Computed values

BaSnS₃ (space group R3m) | PET-OMat-S (machine-learned potential) | mean atomic volume 26.3 Å³/atom
In₂NAs (space group R3m), biaxial ε_∥ = -3%, (0001) plane | PBEsol | mean density of states in a window of roughly ±0.2 eV centred on E_F 0.225 states/eV per atom
rock-salt SnTe (space group Fm-3m) | PBEsol | mean atomic volume 31.1 Å³/atom [experiment: volume 31.45 Å³/atom (diffraction)]
InBN₂ (space group Pmn2₁) | r2SCAN+rVV10 | electron band mass 0.33 m₀
AuGaBi2 (space group P4/mmm) | PBEsol | formation energy per atom 0.08 eV per atom
K₂Mg₃Ga₃ (space group R3m), [112̄0], [11̄00] shear strain component = +2.25% | PBEsol | mean NN distance 3.045 Å | distance from magnesium to the closest atom in its first coordination shell 3.047 Å | maximum first-shell bond length around magnesium 3.646 Å
Hg₃Zn₂Se₂Te₃ (space group R3m) | Stillinger-Weber (force field) | shear modulus (VRH average) 17.71 GPa | Young's modulus (Voigt–Reuss–Hill average) 47.50 GPa | C11 70.33 GPa | C12 36.63 GPa | C13 37.47 GPa | C33 86.70 GPa
rutile TiO2 (space group P42/mnm), -1.5% biaxial strain in the (100) plane | PBE0 | calculated direct band gap 4.176 eV [experiment: unstrained TiO2 (rutile, P42/mnm): smallest direct gap 3.2 eV]
SiO2 (space group Fddd) | rigid-ion Morse (force field) | mean atomic volume 13.8 Å³/atom [experiment: SiO2 (P3121): volume 12.58 Å³/atom (diffraction)]
GeGa₂Te₄ (space group R3m) | r2SCAN (remark: doubtful: it includes the strain energy of another functional's geometry) | formation energy per atom -0.16 eV per atom
In₂Ga₂P₃As (space group Pm), lattice parameters set to In₂Al₂P₃As values | PBE | electron band mass 0.06 m₀
GeSi4 (space group R3m), +2% biaxial strain in the (10-10) plane | PBEsol | mean atomic volume 21.1 Å³/atom
SnSiC2 (space group P3m1), -0.75% biaxial strain in the (0001) plane | PBEsol | mean atomic volume 12.9 Å³/atom
SnGeO₄ (space group P2/c), biaxial ε_∥ = +2%, (001) plane | PET-MAD-S 1.6 (machine-learned potential) | mean atomic volume 10.7 Å³/atom
Pb2ZrNbO6 (space group Pmm2) | MACE-MPA-0 (machine-learned potential) | mean atomic volume 14.8 Å³/atom
InGaTe₂ (space group I222), biaxial ε_∥ = +1%, (010) plane | PBEsol | unit cell dimension a 6.913 Å | b-axis length 8.068 Å | unit-cell edge length c 8.280 Å | D_calc 6.325 g cm⁻³ | mean NN distance 2.869 Å | distance from tellurium to the closest atom in its first coordination shell 2.669 Å
CsTiSSe (space group Pmm2) | PET-OMat-S (machine-learned potential) | min. optical phonon freq. at Γ (imag. as negative) 40.50 cm⁻¹
InAl₂N₃ (space group Cm), biaxial ε_∥ = -2.4%, (010) plane | PBE | total energy per atom referenced to zero strain 14.81 meV per atom | mean biaxial stress (tension positive) -7.930 GPa
6H-zinc monosulfide, -4.5% [0001] uniaxial strain, lateral dimensions fixed | PBE | calculated direct band gap 2.101 eV [experiment: unstrained ZnS (6H, P63mc): band gap 3.84 eV]
Cd₅ZnS₅Se (space group P31m) | PBEsol | electron band mass 0.11 m₀
ZnSiP2 (space group P3m1) | r2SCAN | mean density of states in a window of roughly ±0.2 eV centred on E_F 0.157 states/eV per atom | average Fermi velocity 3.281 10⁵ m/s
titanium monosulphide (space group Fm3̄m) | PBEsol (remark: doubtful: it includes the strain energy of another functional's geometry) | relative energy E_rel (reference: R3̄m structure) 144.3 meV per atom
MoSO₆ (space group Pmn2₁) | rev-vdW-DF2 | calculated band gap 0.00 eV
TaNbW2 (space group C2/m) | PBEsol | unit cell dimension a 5.557 Å | b-axis length 9.055 Å | unit-cell edge length c 2.783 Å | D_calc 16.17 g cm⁻³ | mean NN distance 2.772 Å | ∠(a, c) of the conventional cell 109.7 °